Calculated properties

1. AuZn in P-6m2, on the lattice of AuAl: rev-vdW-DF2 (remark: without LO-TO splitting) maximum zone-center phonon frequency (no LO-TO splitting) 152 cm-1
2. CaZnAsCl in R-3m: r2SCAN+D3(BJ) cell parameter a 4.117 angstrom, length of lattice vector c 37.48 angstrom, mass per unit volume 3.910 g/cm3, ⟨d<sub>NN</sub>⟩ 2.618 angstrom
3. yttrium zirconium scandium phosphide Y<sub>2</sub>ZrScP<sub>2</sub> in Immm: HSE θ<sub>D</sub> from elastic constants 422.3 K
4. Al<sub>4</sub>PN<sub>2</sub>Sb in P-4m2: HSE lowest zone-center optical phonon frequency (negative if imaginary) 80.49 cm-1
5. rocksalt CaO in Fm-3m, biaxially strained by +2% in the (110) plane: GGA-PBEsol (remark: without LO-TO splitting) maximum zone-center phonon frequency (no LO-TO splitting) 268 cm-1 [lab value: unstrained CaO (Fm-3m): highest zone-centre phonon = 311 cm⁻¹]
6. Sr3Sc2O6 in I4/mmm: GGA-PBEsol θ<sub>D</sub> from elastic constants 459.0 K
7. MgSiO<sub>3</sub> post-perovskite: PET-OMat-S+D3(BJ) (machine-learned potential) mean atomic volume 8.2 A^3/atom [lab value: MgSiO3 (Pbca): volume = 10.42 Å³/atom (diffraction)]
8. Co4CuAgAl2 in Cmmm, +4.5% biaxial strain in the (001) plane, other dimensions held: EAM (force field) (remark: without LO-TO splitting) maximum zone-center phonon frequency (no LO-TO splitting) 305 cm-1
9. L12 Rh<sub>3</sub>Ta in Pm-3m, uniaxially strained by +2.4% along [001]: r²SCAN (remark: without LO-TO splitting) maximum zone-center phonon frequency (no LO-TO splitting) 226 cm-1
10. Mn2RhB2 in Cmmm: SevenNet-0 (machine-learned potential) (remark: doubtful: it relaxed to a cell whose proportions differ from the given one's by over 8%) mean atomic volume 10.0 A^3/atom
11. NbPtAl intermetallic in F-43m: RPA@r2SCAN ΔH<sub>f</sub> -0.70 eV per atom
12. SbO<sub>2</sub> in C2/m: r2SCAN+D3(BJ) mean atomic volume 14.6 A^3/atom [lab value: SbO2 (Pna21): volume = 12.83 Å³/atom (diffraction)]
13. BiTeS in C2/m, under uniaxial strain of +3.6% in the [010] direction, other dimensions fixed: PET-OMAD-S (machine-learned potential) lowest zone-center optical phonon frequency (negative if imaginary) 25.35 cm-1
14. PdCuGa<sub>2</sub> intermetallic in P4/mmm: RPA@r2SCAN ΔH<sub>f</sub> -0.35 eV per atom
15. BaSr2Tl3S3Cl3 in Cm: r²SCAN ε<sub>s</sub> 10.2
16. Ti<sub>2</sub>NiAl<sub>3</sub> intermetallic in R-3m, same cell size and shape as Ti<sub>2</sub>PdAl<sub>3</sub>: HISS lowest zone-center optical phonon frequency (negative if imaginary) 106.0 cm-1
17. Na2K2SSe in P4mm: GW (G0W0@r2SCAN) calculated band gap 3.22 eV
18. CsRbCa2AsSb in P4mm: r²SCAN (remark: without LO-TO splitting) maximum zone-center phonon frequency (no LO-TO splitting) 209 cm-1
19. Mg<sub>2</sub>Pt intermetallic in C2/c: LDA mean atomic volume 16.2 A^3/atom
20. CaPdAuZn intermetallic in R3m, same cell size and shape as CaPdCuZn: HSE calculated band gap 0.00 eV
21. ScBiSbInO<sub>6</sub> in R3, pressure: 6 GPa: r²SCAN (remark: without LO-TO splitting) maximum zone-center phonon frequency (no LO-TO splitting) 696 cm-1
22. ordered CdGa<sub>0.5</sub>Al<sub>0.5</sub> in C2/m: HSE calculated band gap 0.00 eV
23. ordered Bi<sub>2</sub>Te<sub>1.5</sub>S<sub>1.5</sub> in Pmn2<sub>1</sub>, [010]–[100] shear strain: +2.25%: r2SCAN+D3(BJ) lowest zone-center optical phonon frequency (negative if imaginary) 12.98 cm-1
24. CaHP in Pnma: GGA-PBEsol (remark: doubtful) ε<sub>s</sub> 15.1